{"formula": "ThVB2", "sg": "Pnma", "xc": "r²SCAN", "highest magnetic moment on any atom [μB]": 1.63, "Js [T]": 0.00, "absolute spin polarisation at the Fermi level [%]": 0.00, "energy of the lowest non-ferromagnetic order relative to the ferromagnetic state [meV per magnetic atom]": -98}
{"formula": "Ta3W12MoN24", "sg": "P-31m", "xc": "r²SCAN", "volume per atom [Å^3/atom]": 11}
{"formula": "TiZn16Sn7Si8As32", "sg": "P-4", "case": "(112) surface", "xc": "r²SCAN", "remark": "may be polar", "surface energy γ [J m-2]": 0.8}
{"formula": "Ti7TaN8", "sg": "Fm-3m", "xc": "r²SCAN", "ρ_calc [g cm⁻³]": 6.76, "decomposition energy ΔEd (compound minus competing phases) [meV per atom]": 30, "cohesive energy (E_coh) [eV/atom]": 6.77, "DOS at EF [per eV per atom]": 0.39}
{"formula": "hexagonal Pt3In2 (10-13)", "sg": "P63/mmc", "xc": "r²SCAN", "surface energy γ [J m-2]": 1.3}
{"formula": "orthorhombic Ca2CdO3 (001)", "sg": "Cmcm", "xc": "r²SCAN", "surface energy γ [J m-2]": 0.7}
{"formula": "PbY7N7", "sg": "P4/mmm", "xc": "r²SCAN", "net magnetic moment μ [μB per atom]": 0.0}
{"formula": "tetragonal SrBi2O4", "sg": "P42/mbc", "lab value": "SrBi2O4 (C2/m): density = 7.392 g/cm³ (from XRD lattice parameters)", "xc": "r2SCAN+rVV10", "ρ_calc [g cm⁻³]": 6.30, "decomposition energy ΔEd (compound minus competing phases) [meV per atom]": 133, "cohesive energy (E_coh) [eV/atom]": 4.37}
{"formula": "hexagonal MgWN2", "sg": "P-6m2", "xc": "r²SCAN", "bulk modulus K [GPa]": 273}
{"formula": "RbSbS3", "sg": "P21", "xc": "HSE06", "calculated minimum direct band gap [eV]": 2.53, "calculated band gap in the presence of spin-orbit coupling [eV]": 2.44}
{"formula": "Cu6Al19Se32", "sg": "Cm", "case": "(100) surface", "xc": "r²SCAN", "surface energy γ [J m-2]": 0.3}
{"formula": "tetragonal Ca2Al6O11", "sg": "P42/mnm", "xc": "r²SCAN", "formation energy [eV/atom]": -3.3}
{"formula": "NaGaSi", "sg": "P4/nmm", "xc": "r²SCAN", "G [GPa]": 20, "Young's modulus [GPa]": 51}
{"formula": "cubic ZrSi", "sg": "P213", "lab value": "ZrSi (Cmcm): volume = 17.49 Å³/atom (diffraction)", "xc": "r²SCAN", "volume per atom [Å^3/atom]": 19}
{"formula": "cubic NaAu3TiTe4", "sg": "P-43m", "xc": "HSE06", "calculated minimum direct band gap [eV]": 1.83}
{"formula": "Mg3ZnInGa7Te16", "sg": "P-4", "case": "(112) surface", "xc": "r²SCAN", "surface energy γ [J m-2]": 0.4}
{"formula": "monoclinic Cu2WO4", "sg": "P2/c", "xc": "r²SCAN", "G [GPa]": 31, "Young's modulus [GPa]": 80}
{"formula": "monoclinic Ba4GeO3", "sg": "P21/m", "xc": "r²SCAN", "ρ_calc [g cm⁻³]": 5.73, "decomposition energy ΔEd (compound minus competing phases) [meV per atom]": 34, "cohesive energy (E_coh) [eV/atom]": 4.78, "DOS at EF [per eV per atom]": 0.18}
{"formula": "hexagonal CsC7Bi3", "sg": "P-6", "xc": "r2SCAN+rVV10", "formation energy [eV/atom]": 0.0}
{"formula": "triclinic ZnGa3ON3 (010)", "sg": "P1", "xc": "r²SCAN", "surface energy γ [J m-2]": 1.4}
{"formula": "gadolinium scandium aluminum garnet (Gd3Sc2Al3O12)", "xc": "an estimate of Ce³⁺'s light (PBEsol ΔSCF and a learned potential's force constants, scaled to measurement)", "est. Ce(III) 5d-to-4f transition energy in emission [eV]": 2.46}
{"formula": "monoclinic Ca3C18F2", "sg": "Cm", "xc": "r2SCAN+rVV10", "volume per atom [Å^3/atom]": 10}
{"formula": "trigonal CaI2", "sg": "P-3m1", "lab value": "density = 3.96 g/cm³ (288 to 298 K), cohesive energy = 224.7 kcal/mol, or 3.248 eV per atom", "xc": "r2SCAN+rVV10", "ρ_calc [g cm⁻³]": 4.05, "decomposition energy ΔEd (compound minus competing phases) [meV per atom]": -704, "cohesive energy (E_coh) [eV/atom]": 3.56}
{"formula": "tetragonal Ba5Sr3Ca8Si8", "sg": "P4mm", "xc": "an optimally tuned hybrid with spin-orbit coupling", "calculated energy gap [eV]": 0.5}
{"formula": "monoclinic Ca8Zn2Zr3O16", "sg": "C2/m", "xc": "r²SCAN", "formation energy [eV/atom]": -3.0}
{"formula": "TlSb3(N3)12", "sg": "P1", "xc": "r2SCAN+rVV10", "formation energy [eV/atom]": 0.6}
{"formula": "tetragonal GeSiS4", "sg": "I-4", "xc": "r²SCAN", "net magnetic moment μ [μB per atom]": 0.0}
{"formula": "orthorhombic Ca2TaO4", "sg": "Pbca", "xc": "r²SCAN", "ρ_calc [g cm⁻³]": 5.79, "cohesive energy (E_coh) [eV/atom]": 6.43, "DOS at EF [per eV per atom]": 0.272}
{"formula": "orthorhombic ZnBeS2 (110)", "sg": "Pna21", "xc": "r²SCAN", "surface energy γ [J m-2]": 0.6}
{"formula": "orthorhombic KInO2", "sg": "Pna21", "xc": "HSE06", "calculated energy gap [eV]": 3.4}
{"formula": "Lu16Zr15O51(PO4)N", "sg": "Pm", "xc": "r²SCAN", "ρ_calc [g cm⁻³]": 6.17, "decomposition energy ΔEd (compound minus competing phases) [meV per atom]": 145, "cohesive energy (E_coh) [eV/atom]": 7.22}
{"formula": "MgIn2Te4", "sg": "P-42m", "xc": "a learned potential, on slabs that it relaxed and DFT didn't", "area-weighted surface energy of the Wulff shape (MLIP-relaxed slabs, no DFT relaxation) [J m-2]": 0.50, "relative area of the predominant {hkl} family on the equilibrium crystal shape (ECS), from MLIP-optimized slabs without DFT reoptimization [%]": 25, "Wulff shape flatness (MLIP-relaxed slabs, no DFT relaxation)": 1.38, "elongation of the equilibrium crystal shape from slabs relaxed with a machine-learned potential rather than DFT": 1, "sphericity Ψ of the Wulff construction from slabs optimized with a machine-learned interatomic potential and not with DFT": 0.93}